According to GW (G0W0 from PBE), anatase-type ZrO$_2$ (+3% (001) biaxial strain) has a calculated E$_g$ of 5.23 eV. In the lab, ZrO2 (phase not stated) shows a band gap of 5.8 eV (gate oxide).

According to GW (G0W0 from PBE), GaAlCu$_2$O$_4$ [No. 164] has a calculated E$_g$ of 2.31 eV. Experimentally, CuAl0.5Ga0.5O2 (alloy, R-3m) has a band gap of 2.84 eV (optical absorption).

According to RPBE, ZnNaSb [No. 129] has a calculated E$_g$ of 0.00 eV.

According to HSE06@PBE, β-Sn$_3$N$_4$ has a calculated E$_g$ of 1.31 eV. Experimentally, Sn3N4 (γ, spinel, Fd-3m) has a band gap of 1.55 eV.

According to PBE, B2NP [R3m] (on the lattice of B2NAs) has a calculated E$_g$ of 0.69 eV.

According to PBE+D3(BJ), CuPt-ordered In$_{0.5}$Ga$_{0.5}$P [No. 160] has a calculated E$_g$ of 0.70 eV. As measured, In0.5Ga0.5P (R3m) has a band gap of 1.85 eV (CuPt-ordered, 298 K, ordered alloy, smallest gap observed).

According to PW91, Ge$_2$N$_2$O [No. 36] has a calculated E$_g$ of 2.67 eV.

At the LDA level, Ba2PbTiO6 [Fm-3m] shows a calculated E$_g$ of 1.85 eV.